First-principles data

PBE run on CaCN₂ (space group R-3m), under an applied pressure of 6 GPa (remark: doubtful) finished: mean electron effective mass = 0.79 m_e
revPBE run on CaBe2P2 (space group P-3m1) finished: mean electron effective mass = 0.43 m_e
r2SCAN run on CdMg₂N₂ (space group P-3m1) finished: mean electron effective mass = 0.13 m_e
PBEsol run on CuAu-ordered Ga₀.₅Al₀.₅N finished: mean electron effective mass = 0.25 m_e
PBEsol run on GaBP₂ (space group P3m1) (remark: doubtful: the gap is so narrow that the bands may be inverted) finished: mean electron effective mass = 0.32 m_e
TASK run on B1 BaSe, under uniaxial strain of -1.5% in the [110] direction (remark: doubtful) finished: mean electron effective mass = 0.41 m_e
PW91 run on CdBeSSe (space group R3m) finished: mean electron effective mass = 0.18 m_e
PBEsol run on wurtzite ZnS (space group P63mc), +3% biaxial strain in the (0001) plane, other dimensions held finished: mean electron effective mass = 0.16 m_e; vs lab value: unstrained ZnS (P63mc): electron mass = 0.28 m_e (experimental value quoted from Madelung's 1992 compilation)
r2SCAN run on perovskite CsCdF₃ finished: mean electron effective mass = 0.42 m_e
PBEsol run on Y2InN3 (space group P-3m1) finished: mean electron effective mass = 0.42 m_e
r2SCAN+D3(BJ) run on 2H-SnS2 (space group P-3m1), +2% biaxial strain in the (0001) plane, other dimensions held finished: mean electron effective mass = 0.45 m_e
PBE run on MgPb2S2Se (space group I4/mmm) finished: mean electron effective mass = 0.25 m_e